DFT results

With r2SCAN+U, we obtain for CuTeF6 (space group Cc, no. 9) a shortest Cu–F bond length of 1.83 Å and a shortest Te–F bond length of 1.89 Å.
Calculations on TaFe4Pd (space group F-43m) with DFT (r2SCAN) yield an absorption cross section per unit volume of a small sphere in water from 400 to 700 nm of 14 μm²/μm³ and an absorption cross section per unit volume of a small sphere in water from 700 to 1350 nm of 3.7 μm²/μm³.
With DFT (r2SCAN), we obtain for Sc5HfGa3 (space group P6_3/mcm, no. 193) a hafnium electric field gradient (Vzz) of -12.3 ×10²¹ V/m², a Hf quadrupolar asymmetry parameter ηQ of 0.00, a Hf NQCC (absolute value) of 1004 MHz, a highest nuclear quadrupole resonance frequency of hafnium of 215 MHz, a gallium electric field gradient (Vzz) of 2.38 ×10²¹ V/m² and a Ga quadrupolar asymmetry parameter ηQ of 0.23.
With DFT (r2SCAN), we obtain for CaFe6Ge6 (space group P6/mmm) a 450 nm reflectance of 47 %, a 550 nm reflectance of 51 %, a 633 nm reflectance of 51 % and a 650 nm reflectance of 51 %.
With r2SCAN shifted to the HSE06 gap, we obtain for Ca2InRhO6 (space group P21/c) a theoretical energy difference ΔE (absorption onset minus band gap) of 0.03 eV, a direct absorption onset at α = 10 μm⁻¹ of 1.51 eV, an absorption coefficient at 589 nm from direct transitions of 14 per μm and an ideal solar cell efficiency for a 0.5 μm thick absorber with direct absorption only of 32.2 %.
Calculations on YTiN2 (space group R-3m, no. 166) with DFT (r2SCAN) yield an interband ε2 at 3 eV of 3.9 and an interband ε2 at 5 eV of 7.4.
Calculations on CuZnSnO4 (space group Imma, no. 74) with r2SCAN+U yield a V/N of 12 Å^3/atom.
With hybrid DFT (HSE06), we obtain for cadmium tetraphosphide (space group P2_1/c, no. 14) a theoretical VBM–CBM gap of 1.0 eV. As measured, it has a band gap of 0.91 eV.
With r2SCAN+rVV10, we obtain for Zn2SnSe4 (space group I-42m, no. 121) an E(VB) − E(VB−1) of 0.00 eV.
Calculations on FeAgSb6 (space group C2/m, no. 12) with r2SCAN+rVV10 yield a saturation magnetization of 0.039 T and a spin polarization at the Fermi level of 19 %.
Calculations on Au4Sn2Bi3 (space group C2/m, no. 12) with r2SCAN+rVV10 yield a mean Bader effective charge QB of Au of -0.69 e, a mean Bader effective charge QB of Sn of 0.69 e and a mean Bader effective charge QB of Bi of 0.46 e.
With DFT (r2SCAN), we obtain for KSeO2F (space group P21/m) a n(K 3p) per atom summed over filled states of 6.0, a normalized first moment of the occupied K 3p projected density of states about the VBM of -10.96 eV, a n(Se 4p) per atom summed over filled states of 2.1, a normalized first moment of the occupied Se 4p projected density of states about the VBM of -4.41 eV, a n(O 2p) per atom summed over filled states of 4.9 and a normalized first moment of the occupied O 2p projected density of states about the VBM of -1.94 eV.
Calculations on FrRb3At4 (space group Cmmm, no. 65) with r2SCAN+rVV10 yield a francium electric field gradient (Vzz) of 2.54 ×10²¹ V/m² and a Fr quadrupolar asymmetry parameter ηQ of 0.83.
Calculations on Sr7Y6SF30 (space group R-3, no. 148) with DFT (r2SCAN) yield a mean Bader basin volume V_Bader of Sr of 15.9 Å³, a mean Bader basin volume V_Bader of Y of 11.6 Å³, a mean Bader basin volume V_Bader of S of 24.3 Å³ and a mean Bader basin volume V_Bader of F of 12.9 Å³.
Calculations on Bi3O4Br (space group Pnna, no. 52) with DFT (r2SCAN) yield a V/N of 20 Å^3/atom. As measured, Bi3O4Br (Pnna) has a volume of 19.23 Å³/atom (diffraction).
Calculations on Cs2Sn(NH2)6 (space group P-3) with hybrid DFT (HSE06) yield a theoretical smallest direct band-gap energy Eg,dir of 4.25 eV, a theoretical fundamental gap including spin–orbit effects of 4.22 eV and a theoretical minimum direct band gap with spin-orbit coupling of 4.22 eV.